Simulation summary

Bi1 Co1 La3(1 0 0) surface (No. 140), 11.2 Å film / DFT-r2SCAN / surface energy: 0.81 J m-2
Cs2Zn7CdP2As4 (Fmm2) / DFT-r2SCAN / E$_{mix}$ (ref. CsZn$_4$PAs$_2$ and CsCd$_4$PAs$_2$, both P4/mmm): 12.41 meV atom⁻¹
Ag2FeSnS4 (Fmm2), Bi substituting for Sn, 1 in 4 / MS1 (remark: doubtful: it includes the strain energy of another functional's geometry) / energy of substitution: 1.13 eV
spinel HgCr$_2$Se$_4$, point defect Se$_{\mathrm{Hg}}^{0}$, 28-atom cell, from the pure elements / DFT-HSE06 (remark: doubtful: it includes the strain energy of another functional's geometry) / defect formation energy: 1.81 eV
Al1 Nb2 Ru4 Ti1 (No. 166), point defect Pb$_{\mathrm{Al}}$, 1 in 4 / vdW-DF / density of states within about 0.4 eV of the Fermi energy: 0.770 states/eV per atom
MnFe2Ni (P-6m2), (11-20) surface, 4.9 Å film / DFT-HSE06 / magnetic moment per atom: 2.70 μ_B/atom
Nb8MoRh7 (Fmmm), close pair / DFT-r2SCAN (remark: doubtful) / pair interaction energy (negative = attractive): -0.219 eV
Ga1 Mg1 O4 V1 (No. 74), point defect v$_{\mathrm{O}}^{0}$ (next to 1 Ga, 1 Mg and 2 V), 28-atom cell / DFT-HSE06 / net magnetic moment of the simulation cell (spin only): 8 μ_B / maximum spin magnetic moment on a single atom: 1.635 μ_B
Se2 Te1 Y2 (No. 71), point defect Sb$_{\mathrm{Te}}$, 1 in 7 / DFT-HSE06 / energy of substitution: 2.02 eV
Hf1 In2 O7 Si1(0 1 0) surface (No. 8), 8.8 Å film / DFT-HSE06 / surface energy: 1.03 J m-2
B4 Mo3 V3 (No. 5) / HSE03 / density of states within about 0.4 eV of the Fermi energy: 0.352 states/eV per atom
Ag3 Cu1 In3(10$\bar{1}$0) surface (No. 194), 14.4 Å film / DFT-r2SCAN / mean nearest-neighbour distance: 2.718 Å / film thickness measured between the outermost atomic centers: 12.83 Å / shortest interatomic distance d$_{min}$: 2.673 Å
Ba6 N1 Na2 P1 (No. 164) / PET-OMat-S (machine-learned potential) / Voigt–Reuss–Hill shear modulus: 3.27 GPa / E$_{VRH}$: 8.73 GPa / highest phonon frequency at q = 0 for the cell used in the calculation: 293.1 cm⁻¹ / E$_{mix}$ (ref. NaBa$_3$N and NaBa$_3$P, both P63/mmc): 22.58 meV atom⁻¹ / isotropic Poisson ratio (VRH): 0.336
C7 Mo3 Nb2 W2 (No. 156) / MACE-MPA-0 (machine-learned potential) / heat of formation: -0.13 eV atom⁻¹
Mo12PtAg2Al (P2/m), neutral Mo vacancy (next to 2 Ag, 1 Al, 10 Mo and 1 Pt), 32-atom cell / DFT-PBEsol / density of states within about 0.4 eV of the Fermi energy: 0.807 states/eV per atom
Nb1 Ni1 O4 (No. 12) / DFT-HSE06 / theoretical band-gap energy: 0.00 eV
Cu3 Sn1 (No. 194) / DFT-PBEsol / density of states within about 0.2 eV of the Fermi energy: 0.259 states/eV per atom
Al5 Mn1 (No. 189) / DFT-r2SCAN / theoretical band-gap energy: 0.00 eV
C8 Cr1 Mo3 W4 (No. 38) / r2SCAN+rVV10 / density of states within about 0.4 eV of the Fermi energy: 0.202 states/eV per atom
Ni1 Pt5 (No. 189) / DFT-PBEsol / density of states within about 0.2 eV of the Fermi energy: 1.866 states/eV per atom / spin polarization ratio near the Fermi energy: -23.10 % / maximum spin magnetic moment on a single atom: 0.784 μ_B
Al2 Pd1 Sc4 Zn1 (No. 166), point defect V$_{\mathrm{Al}}^{0}$, 32-atom cell / DFT-PBEsol / density of states within about 0.4 eV of the Fermi energy: 0.760 states/eV per atom
Ag7 Au2 (No. 162) / PET-OMat-S (machine-learned potential) / Voigt–Reuss–Hill shear modulus: 21.64 GPa / E$_{VRH}$: 60.38 GPa / elastic stiffness coefficient c$_{11}$: 131.8 GPa / elastic stiffness coefficient c$_{12}$: 81.92 GPa / elastic stiffness coefficient c$_{13}$: 74.00 GPa / elastic stiffness coefficient c$_{33}$: 142.5 GPa
Fe1 Mg6 O8 V1 (No. 123), point defect v$_{\mathrm{Mg}}^{0}$ (site 3 of 3), 32-atom cell, from the pure elements / DFT (LDA) (remark: doubtful: it includes the strain energy of another functional's geometry) / defect formation energy: 2.76 eV
YRh4NiGa2 (P4/mmm), neutral Y-on-Ga antisite (8-fold site), 32-atom cell, from the pure elements / PET-OMat-S (machine-learned potential) / defect formation energy: 0.66 eV
β-HgS (No. 216), point defect Ga$_{\mathrm{Hg}}$, 1 in 27 / DFT-r2SCAN / theoretical HOMO-LUMO gap: 0.000 eV
Pt2 S1 Se5 Ti1 (No. 156), point defect V$_{\mathrm{Se}}^{0}$ (site 2 of 5), 36-atom cell, from the pure elements / HSE06+D3(BJ) (remark: doubtful: it includes the strain energy of another functional's geometry) / defect formation energy: 2.52 eV
KMnF4 (P21/c) / DFT-HSE06 / theoretical largest energy gap near the Fermi level: 3.712 eV / theoretical HOMO-LUMO gap: 3.712 eV / maximum spin magnetic moment on a single atom: 3.783 μ_B; vs measured: ordered moment = 2.83 μB (for Mn, 1.5 K, neutron powder diffraction)
As1 Ba1 Sb1 Zn2(1 0 0) surface (No. 129), 4.8 Å film / DFT-HSE06 / density of states within about 0.2 eV of the Fermi energy: 0.256 states/eV per atom
B2 Ba1 Be2 F2 O6 Zn1 (No. 147), point defect V$_{\mathrm{F}}^{0}$, 42-atom cell / optPBE-vdW / net magnetic moment of the simulation cell (spin only): 1 μ_B / maximum spin magnetic moment on a single atom: 0.102 μ_B
rhombohedral Bi2Se3 (R-3m), V substituting for Bi, 1 in 14 / DFT-r2SCAN (remark: doubtful: the run may have ended in a false, metastable or unconverged electronic or spin state) / maximum spin magnetic moment on a single atom: 2.161 μ_B
Hf2Cu2GeSiBi2 (P-4m2) / r2SCAN+SOC / density of states within about 0.4 eV of the Fermi energy: 0.239 states/eV per atom
Cu2 Ga2 Sc1 Y1 (No. 164), point defect Ta$_{\mathrm{Sc}}$, 1 in 6 / PET-OMat-S (machine-learned potential) / energy of substitution: 1.26 eV